Computed values

Compound	Symmetry	System	Method	Remark	Result	measured
YOCl	R-3m	Br substituting for Cl, 1 in 8	HSE06+D3(BJ)	doubtful: it includes the strain energy of another functional's geometry	energy of substitution 0.39 eV	-
PdAgS₄	P2/c, no. 13	-	vdW-DF-cx	doubtful: it includes the strain energy of another functional's geometry	formation energy -0.21 eV/atom	-
Mg₂ScTi₃S₈	R3̄m, no. 166	point defect V_Ti×, 28-atom supercell, referenced to the pure elements	r2SCAN meta-GGA	-	defect formation enthalpy ΔHf 3.59 eV	-
Y2NiZn	P4/mmm	(110) surface, 4.8 Å film	r2SCAN meta-GGA	-	DOS within ~0.2 eV of EF 0.796 states/eV per atom	-
Ga₅AlSb₆	Pm, no. 6	point defect Te_Sb (site 5 of 6), 1 of 12 replaced	GGA-PBEsol	doubtful	energy of substitution 0.16 eV	-
ordered Sn₀.₄Ge₀.₆Se₀.₄Te₀.₆(112̄0)	R3m, no. 160	4.2 Å thin film	GGA-PBEsol	-	calculated energy band gap 0.70 eV	-
CaRhNiSi₂	I4̄m2, no. 119	point defect Oᵢ×, 25-atom supercell, referenced to the pure elements	HSE06 hybrid DFT	doubtful: it includes the strain energy of another functional's geometry	defect formation enthalpy ΔHf -1.71 eV	-
Pd₃ZnIn₂	P4/mmm, no. 123	point defect Ni_Pd (next to 4 In, 6 Pd and 4 Zn), 1 of 12 replaced	r2SCAN meta-GGA	-	energy of substitution 0.97 eV	-
Fe5Al8	I-43m	As substituting for Al (12-fold site), 1 in 16	PBEsol+DMFT	-	largest local d moment surviving at long times in the paramagnet 1.513 Bohr magnetons; maximum short-time (τ = 0) d-shell moment 2.140 Bohr magnetons	-
GaSBr	Pmn2₁, no. 31	sheet, 2-layer slab	HSE06+D3	-	ionisation energy 7.48 eV	-
MgCeCu2	P63/mmc	(10-10) surface, 11.8 Å film	GGA-PBEsol	-	specific surface energy 1.57 J m-2	-
Ta₂CSb₂	R3̄m, no. 166	sheet, 3-layer slab	r2SCAN+D3(BJ)	-	DOS within ~0.2 eV of EF 0.403 states/eV per atom	-
Zr₃TaSi₂	Fmm2, no. 42	-	HSE06 hybrid DFT	-	DOS within ~0.4 eV of EF 0.350 states/eV per atom	-
4H hexagonal silver	-	point defect Ru_Ag (site 1 of 2), 1 of 36 replaced	r2SCAN meta-GGA	-	DOS within ~0.4 eV of EF 0.311 states/eV per atom; DOS spin polarization near EF -10.22 %	-
ordered ScHf₀.₅Zr₀.₅IrCo	P4̄m2, no. 115	-	GGA-PBEsol	-	calculated energy band gap 0.00 eV	-
Rb4Au2O	C2/m	-	SevenNet-l3i5 (machine-learned potential)	-	isotropic shear modulus μ (Hill approximation) 6.69 GPa; E_Hill 17.00 GPa; polycrystalline Poisson's ratio ν (Hill average) 0.270; longitudinal acoustic velocity (polycrystalline average) 2.058 km s⁻¹; polycrystalline shear wave velocity 1.154 km s⁻¹; Debye temperature from elastic constants 116.4 K	-
manganese antimonate(112̄0)	P3̄1m, no. 162	5.2 Å thin film	GGA-PBEsol	-	largest local spin magnetic moment μ_spin 1.018 Bohr magnetons	-
HfNiGa	P-62m	(10-10) surface, 17.6 Å film	SG4	doubtful: it includes the strain energy of another functional's geometry	specific surface energy 2.52 J m-2	-
zinc orthostannate(110)	Cmmm, no. 65	4.8 Å thin film	evGW0@r2SCAN	-	calculated min. direct gap 4.903 eV	-
La₆Sb₂AsBr₆	P3̄1m, no. 162	-	optB88-vdW	-	DOS within ~0.4 eV of EF 0.412 states/eV per atom	-
Ti₃SnC	P4/mbm, no. 127	-	HSE06 hybrid DFT	-	calculated energy band gap 0.00 eV	-
A15 Mo3Sn	Pm-3n	Ga substituting for Mo, 1 in 24	HSE06 hybrid DFT	-	DOS within ~0.4 eV of EF 0.450 states/eV per atom	-
HfTi3Bi2P2	P3m1	(11-20) surface, 7.3 Å film	r2SCAN meta-GGA	-	DOS within ~0.2 eV of EF 0.641 states/eV per atom	-
Pu₂SOF₂	P4̄m2, no. 115	-	r2SCAN meta-GGA	doubtful: it includes the strain energy of another functional's geometry	mixing energy relative to PuOF and PuSF in the P4/nmm structure 222.9 meV per atom	-
Pt₆Pd₂B	Fm3̄m, no. 225	point defect Zn_Pt, 1 of 24 replaced	r2SCAN+D3(BJ)-ATM	-	DOS within ~0.4 eV of EF 1.063 states/eV per atom	-
Ca₂Rh₃P	R3̄m, no. 166	point defect Ca_Rh×, supercell of 24 atoms	r2SCAN meta-GGA	-	DOS within ~0.4 eV of EF 0.439 states/eV per atom	-
SrPd2Bi	R-3m	Mg substituting for Bi, 1 in 8	r2SCAN meta-GGA	doubtful	DOS within ~0.4 eV of EF 0.423 states/eV per atom	-
NaAlSe2	I4/mcm	(100) surface, 15.1 Å film	mTASK	-	electron affinity 1.45 eV	-
SnInS2Br	P21/m	-	HSE06 hybrid DFT	-	calculated min. direct gap 2.053 eV	-
Cs₂LuAgCl₆	Fm3̄m, no. 225	point defect Cs_Ag×, 40-atom supercell, referenced to the pure elements	PET-OMat-S (machine-learned potential)	-	defect formation enthalpy ΔHf -1.91 eV	-
ordered Mg₀.₅Zn₀.₅O	P2/m, no. 10	point defect Se_O (next to 4 Mg and 2 Zn), 1 of 16 replaced	HSE06 hybrid DFT	-	calculated max. energy gap near EF 2.644 eV; calculated electronic gap between occupied and empty levels 2.644 eV	Mg0.5Zn0.5O (alloy, P63mc): band gap = 4.5 eV (film)
ordered Ba₀.₅Sr₀.₅Ga₂Te₄	C222, no. 21	-	MACE-MPA-0 (machine-learned potential)	-	polycrystalline shear wave velocity 1.678 km s⁻¹; Debye temperature from elastic constants 168.3 K	-